r2SCAN+D4 predicts that orthorhombic SiH3Br in Cmc21, orthorhombic has a volume of 17.6 Å³ per atom.

r2SCAN predicts that monoclinic MnFeSiN3 in Cc, monoclinic has a volume of 10.9 Å³ per atom.

PBE gives orthorhombic ScNiB2 in Pnma, orthorhombic a volume of 10.3 Å³ per atom.

r2SCAN gives orthorhombic LuAlSi in Cmcm, orthorhombic a volume of 18.3 Å³ per atom.

HSE06 gives monoclinic Ba2PbTeO6 in C2/m, monoclinic a volume of 16.2 Å³ per atom.

r2SCAN gives tetragonal Mn4Ni4SnAs3 in I-42m, tetragonal a volume of 15.2 Å³ per atom.

r2SCAN+rVV10 predicts that MgAsBr2 in P-3m1 has a volume of 26.3 Å³ per atom.

r2SCAN+U predicts that orthorhombic Pb2TiReO6 in Pmm2, orthorhombic has a volume of 12.6 Å³ per atom.

PBE predicts that orthorhombic TlBaCl3 in Pnma, orthorhombic has a volume of 34.7 Å³ per atom.

r2SCAN+rVV10 predicts that orthorhombic NaAlF4 in Cmcm, orthorhombic has a volume of 12.5 Å³ per atom. In experiments on it, the volume is 11.84 Å³/atom (diffraction).

r2SCAN+rVV10 predicts that La2TeI2 in R-3m has a volume of 38.6 Å³ per atom.

r2SCAN predicts that hexagonal Pd2PbSb in P-6m2, hexagonal has a volume of 21.2 Å³ per atom.

r2SCAN gives monoclinic LiBi2FeS5 in P2/m, monoclinic a volume of 24.1 Å³ per atom.

r2SCAN gives tetragonal SmHg2Ga2 in I4/mmm, tetragonal a volume of 21.6 Å³ per atom.

r2SCAN predicts that Mg5PbBi2 in R-3m has a volume of 27.5 Å³ per atom.

r2SCAN gives tetragonal La4CdZnO6S2 in I-4m2, tetragonal a volume of 17.7 Å³ per atom.

PBE gives monoclinic AgMn3F10 in C2/m, monoclinic a volume of 14.4 Å³ per atom.

r2SCAN+U gives CoMnI4 in P2221 a volume of 40.4 Å³ per atom.

r2SCAN+rVV10 gives cubic Rb2PbF6 in Fm-3m, cubic a volume of 18.1 Å³ per atom.

r2SCAN+U predicts that orthorhombic La2NiO3F2 in Cccm, orthorhombic has a volume of 13.3 Å³ per atom.

r2SCAN gives ZrPtAl in P-62m a volume of 17.7 Å³ per atom.

r2SCAN predicts that tetragonal RuBe2 in P4/nmm, tetragonal has a volume of 9.6 Å³ per atom.

vdW-DF3-opt2 predicts that CuPO4 in C2/c has a volume of 12.4 Å³ per atom.

r2SCAN gives tetragonal BaZnSi in I41md, tetragonal a volume of 26.6 Å³ per atom. Measurements on BaZnSi (P63/mmc) find a volume of 26.90 Å³/atom (diffraction).